DFT results

Compound  Space group  System  Method  Remark  Result  expt.
Pb₂ZrNbO₆  R3m  -  SevenNet-0 (machine-learned potential)  -  enthalpy of formation -2.19 eV atom⁻¹  -
Mg₄ZrN₄  P4̄3m  +1.5% (001) biaxial strain, out-of-plane dimension fixed  TPSS  -  directionally averaged hole effective mass (harmonic mean) 1.226 m₀  -
Re₃Co₅  Pmm2  -  GGA-PBEsol  -  net magnetic moment μ 0.60 μB per atom  -
AlAsO4  P3121  +1.6% uniaxial strain along [0001], other dimensions held  GGA-PBE  -  strain energy per atom 0.798 meV/atom; uniaxial stress σ (positive in tension) 1.254 GPa  -
MgCdZn₃Te₅  R3m  -  MACE-MPA-0+D3(BJ) (machine-learned potential)  without LO-TO splitting  highest-frequency Γ mode without LO–TO splitting 270 cm-1  -
cubic PbHfO₃  -  initial space group: Pm-3m  GGA-PBEsol  -  unit-cell parameter a 4.117 angstrom; crystal density 10.32 g/cm³; average distance from each atom to its closest neighbor 2.229 angstrom; shortest Pb–X distance (X any atom) 2.911 angstrom  -
Er2DyCo3Al8  Immm  -  GGA-PBE  -  average volume per atom 17.5 A^3/atom  -
LaAgO₃  R3̄c  starting from the R3̄c structure  SevenNet-l3i5 (machine-learned potential)  without LO-TO splitting  highest-frequency Γ mode without LO–TO splitting 484 cm-1  -
Ba₂OI₂  Cmmm  -  RPBE  -  average volume per atom 37.9 A^3/atom  -
BaNa₂S₂  P3̄m1  -  MACE-MPA-0 (machine-learned potential)  -  second-order elastic constant C44 24.86 GPa; isotropic Poisson ratio (VRH) 0.241; speed of sound (longitudinal, polycrystalline) 4.720 km s⁻¹; speed of sound (shear waves, polycrystal) 2.756 km s⁻¹; elastic-constant Debye temperature T_D 300.7 K  -
half-Heusler HfNiSi  -  (001)-plane biaxial strain: -0.75%  PET-OMat-S (machine-learned potential)  -  strain energy per atom 1.891 meV/atom; mean in-plane normal stress in the tension-positive convention -2.522 GPa  -
WTiMoS6  -  sheet, +1% uniaxial strain in its plane, at right angles to a shortest lattice vector, other dimensions held  PW91  -  IP 6.20 eV  -
KTaO₃  Pm3̄m  -  GGA-PBEsol  -  crystal density 7.006 g/cm³; average distance from each atom to its closest neighbor 2.160 angstrom; unit-cell parameter a 3.990 angstrom; average distance from the K site to its 4 nearest neighbors 2.821 angstrom  density = 7.012 g/cm³ (cubic perovskite), a = 3.989 Å (cubic perovskite)
Fe₃NiN  Pm3̄m  -  SevenNet-l3i5 (machine-learned potential)  -  average volume per atom 10.7 A^3/atom  -
ScSbSeTe₂  R3m  (0001)-plane biaxial strain: -3%  PBE+D3(BJ)  doubtful  electronic DOS in a window of about ±0.2 eV centered on the Fermi energy 0.042 states/eV per atom  -
In₅Sb₂As₃  C2  -  LDA  -  average volume per atom 30.0 A^3/atom  -